Simulation summary

Task: estimate the BLYP result for NiAl₇ (C2/m) (remark: doubtful: the k-mesh, or the interpolation on it, may be too coarse).
Answer: density of states within about 0.2 eV of the Fermi level 0.397 states/eV per atom

Q: What does optB88-vdW give for AuAg₇InSn (Pm) (+1.6% uniaxial strain along [001], other dimensions held)?
A: The density of states within about 0.2 eV of the Fermi level is 0.309 states/eV per atom.

Q: What does PBEsol give for Cu₂Co₃Ni₃ (P4mm)?
A: The density of states within about 0.2 eV of the Fermi level is 1.277 states/eV per atom, the spin polarisation near the Fermi level is -70.77 % and the largest spin moment on one atom is 1.824 μB.

Task: estimate the PBE result for MnGe₄Se₂Te₃ (I4mm) (+2% uniaxial strain along [001]) (remark: doubtful).
Answer: density of states within about 0.2 eV of the Fermi level 0.085 states/eV per atom, spin polarisation near the Fermi level 16.68 % and energy relative to the unstrained cell 1.918 meV/atom

Task: estimate the r2SCAN result for Co₂Pd (P-3m1) (-3% biaxial strain in the (0001) plane).
Answer: density of states within about 0.2 eV of the Fermi level 0.762 states/eV per atom, mean Fermi velocity 4.187 10⁵ m/s, spin polarisation near the Fermi level -59.94 %, largest spin moment on one atom 1.995 μB, energy relative to the unstrained cell 32.86 meV/atom and mean in-plane stress, positive in tension -15.07 GPa

Q: What does LDA give for ordered Hf₀.₆Zr₀.₄N (R-3m) (-3% uniaxial strain along [010])?
A: The density of states within about 0.2 eV of the Fermi level is 0.287 states/eV per atom, the energy relative to the unstrained cell is 13.19 meV/atom and the uniaxial stress, positive in tension is -12.31 GPa.

Task: estimate the PBEsol result for HfTa₃NbC₅ (I4mm).
Answer: density of states within about 0.2 eV of the Fermi level 0.307 states/eV per atom

Task: estimate the LDA result for MoIrSe₂Te₂ (P2/m).
Answer: density of states within about 0.2 eV of the Fermi level 0.561 states/eV per atom, spin polarisation near the Fermi level 18.65 % and largest spin moment on one atom 0.418 μB

Q: What does PBEsol give for FeB (Pnma) (+2% biaxial strain in the (010) plane, other dimensions held)?
A: The density of states within about 0.2 eV of the Fermi level is 0.823 states/eV per atom, the spin polarisation near the Fermi level is -71.95 %, the largest spin moment on one atom is 1.231 μB and the mean in-plane stress, positive in tension is 12.41 GPa.
In the lab, unstrained FeB (Pnma) shows an ordered moment of 1.1 μB (for Fe, 4 K, magnetisation).

Task: estimate the revTPSS result for VNbCN (R3m).
Answer: density of states within about 0.2 eV of the Fermi level 0.410 states/eV per atom and mean Fermi velocity 4.750 10⁵ m/s

Task: estimate the PBEsol result for cubic perovskite SrCoO3 (Pm-3m).
Answer: density of states within about 0.2 eV of the Fermi level 0.661 states/eV per atom, spin polarisation near the Fermi level -74.80 % and largest spin moment on one atom 1.820 μB
In the lab, it shows an ordered moment of 2.1 μB (cubic perovskite, polycrystal, for Co, electrochemical synthesis).

Q: What does r2SCAN give for Zr₂Cd (I4/mmm)?
A: The density of states within about 0.2 eV of the Fermi level is 0.748 states/eV per atom and the mean Fermi velocity is 3.775 10⁵ m/s.

Task: estimate the LAK result for ordered Hf₀.₅Ti₀.₅WMo (Imm2) (on the lattice of HfZrW2Mo2).
Answer: density of states within about 0.2 eV of the Fermi level 0.419 states/eV per atom

Q: What does PBE give for Pb₃Ge₅ (P3m1) (on the lattice of Sn3Ge5)?
A: The density of states within about 0.2 eV of the Fermi level is 0.282 states/eV per atom.

Q: What does revTPSS give for RuTaCN (P6₃mc) (on the lattice of RuMoCN)?
A: The density of states within about 0.2 eV of the Fermi level is 0.650 states/eV per atom.

Q: What does TPSS give for Ba2TiRuO6 (P4/mmm) (-1.5% biaxial strain in the (001) plane, other dimensions held)?
A: The density of states within about 0.2 eV of the Fermi level is 0.311 states/eV per atom and the spin polarisation near the Fermi level is 23.11 %.